Simulation summary

Within PBE, a (100)-oriented surface of yttrium orthoniobate (YNbO4) (P21) (film thickness 15.3 Å) is found to have a conduction band minimum below the vacuum level of 4.35 eV.

Within PBE, a neutral vacancy on the silicon sublattice (site 3 of 8) in HfTi2TaSi8 (Pm) (24-atom supercell, referenced to the pure elements) is found to have a formation enthalpy of 0.94 eV.

GeSSe (P3m1) was studied in PBE+D3(BJ), where its DOS near EF (about ±0.4 eV) equals 0.223 states/eV per atom.

A substitutional platinum impurity at the nickel site (7-fold site) in CaNi4PbSi2 (P-6m2) (sublattice concentration 1/16) was studied in PET-OMat-S (machine-learned potential), where its ΔE_sub equals -0.52 eV.

Within rev-vdW-DF2, an ultrathin sheet of palladium(II) selenite (PdSeO3) (P21/m) (thickness 1 layer) is found to have a mean distance to the closest neighbouring atom of 1.800 Å, a separation of the outermost nuclei along the surface normal of 4.060 Å, a lattice parameter along the a axis of 3.904 Å and a lattice parameter b of 6.376 Å.

Within PBEsol, a substitutional scandium impurity at the hafnium site in a sheet of HfTaTe4 (dopant: Sc, 25%) is found to have a DOS near EF (about ±0.4 eV) of 0.425 states/eV per atom.

Within PBE, a neutral iodine antisite on the bismuth site in NaLaBiI (P4/mmm) (32-atom supercell) is found to have an average outward displacement of the defect's nearest neighbors of 0.167 Å and a largest host-atom relaxation distance of 0.204 Å.

Within r2SCAN, a neutral arsenic antisite on the gallium site in ordered Ga0.5Al0.5As0.5Sb0.5 (R3m) (biaxial ε∥ = +0.8%, (0001) plane in the ordered lattice's basis, cell size 28 atoms) (remark: doubtful) is found to have a total spin moment per cell of 0.000 Bohr magnetons.

A neutral silicon antisite on the germanium site in ordered Sn0.125Ge0.125Si0.75 (P-42m) (32-atom supercell, referenced to the pure elements) was studied in PBE, where its formation enthalpy equals -0.02 eV.

Within r2SCAN+rVV10, a neutral vacancy on the beryllium sublattice (12-fold site) in Be12Ti (C2/m) (26-atom supercell) is found to have a DOS near EF (about ±0.4 eV) of 0.209 states/eV per atom.

Within LDA, BaGa2H2 (P-3m1) is found to have a DOS near EF (about ±0.4 eV) of 0.064 states/eV per atom.

ordered Sn0.5Ge0.5S(010) (Cm) (film thickness 7.8 Å) was studied in SevenNet-l3i5 (machine-learned potential), where its surface energy γ equals 0.19 J/m2.

Within LDA, TaW6 (C2/m) (remark: doubtful: it includes the strain energy of another functional's geometry) is found to have a formation energy per atom of -0.06 eV/atom.

A substitutional antimony impurity at the selenium site (next to 3 Mo) in NbMoS2Se2 (P3m1) (sublattice concentration 1/8) was studied in LDA (remark: doubtful: it includes the strain energy of another functional's geometry), where its ΔE_sub equals 1.70 eV.

Within PBE, PdAuSn8(010) (C222) (film thickness 5.8 Å) (remark: doubtful) is found to have a DOS near EF (about ±0.2 eV) of 0.205 states/eV per atom.

Within PBEsol, CsCNS (Pnma) is found to have an average volume per atom of 26.4 Å³ per atom. In experiments on it, the volume is 26.31 Å³/atom (diffraction).

Within MACE-MPA-0 (machine-learned potential), rhombohedral perovskite praseodymium orthoaluminate is found to have an average volume per atom of 11.0 Å³ per atom. Measurements on it find a volume of 10.78 Å³/atom (diffraction).

An ultrathin sheet of Sn3Te4Se2 was studied in revPBE, where its conduction band minimum below the vacuum level equals 5.18 eV.

Within rVV10, an ultrathin sheet of LiSbO2 (P4mm) (thickness 1 layer) (remark: doubtful) is found to have an ionization energy of 5.03 eV.

Within MACE-MPA-0 (machine-learned potential), a neutral Sb vacancy in a sheet of SnBiSbS4 (28-atom cell, from the pure elements) is found to have a formation enthalpy of 0.97 eV.

Pd2PtNi12 (C2/m) was studied in PBE, where its formation energy per atom equals 0.05 eV/atom.

Within PET-OMat-S (machine-learned potential), MoCoSi (F-43m) is found to have an incompressibility of 177 GPa.

CdZn2Se3(010) (Imm2) (film thickness 12.5 Å) was studied in PBEsol+D3(BJ), where its surface energy γ equals 0.74 J/m2.

LiH2N (Fddd) was studied in HSE06@PBE, where its calculated band gap Eg equals 4.76 eV.

zinc-blende Si0.5Ge0.5(110) (H-capped slab of thickness 7.9 Å) was studied in HSEsol, where its calculated band gap Eg equals 1.85 eV. Experiment gives Si0.5Ge0.5 (alloy, amorphous) an optical gap of 1.45 eV (film, hydrogenated a-Si,Ge:H, about 50 at.% Ge, glow discharge, Tauc plot).

Within rVV10, In2GaSe4 (P3m1) is found to have a calculated band gap Eg of 0.00 eV.

Within PBEsol, NaBiSSe (R3m) is found to have an effective mass of electrons of 0.19 m0.

Within PBEsol, ordered Sn0.5Ge0.5 (F-43m) is found to have a lattice parameter along the a axis of 6.116 Å, a ρ_calc of 5.554 g/cm3, a mean distance to the closest neighbouring atom of 2.648 Å and a mean interatomic distance between germanium and its 4 nearest neighbouring atoms of 2.648 Å.

face-centered cubic aluminium(111) (film thickness 9.3 Å) was studied in r2SCAN, where its work function equals 4.05 eV. Measurements on it find a work function of 4.25 eV (single crystal, (111) face, clean surface).

Mg substituting for Cu in Cu2O (Pn-3m) (12.5% Mg) was studied in PBE, where its lattice parameter along the a axis equals 4.366 Å, its ⟨d⟩ from the doped site to its 2 NNs equals 1.929 Å and its per-atom volume change ΔV/V0 equals 4.000 %.

YLuSi2O7 (C2) was studied in MACE-MPA-0 (machine-learned potential), where its formation energy per atom equals -3.43 eV/atom.

Within r2SCAN, VPt3(111) (Pm-3m) (film thickness 4.5 Å) (remark: doubtful: it includes the strain energy of another functional's geometry) is found to have a surface energy γ of 1.86 J/m2.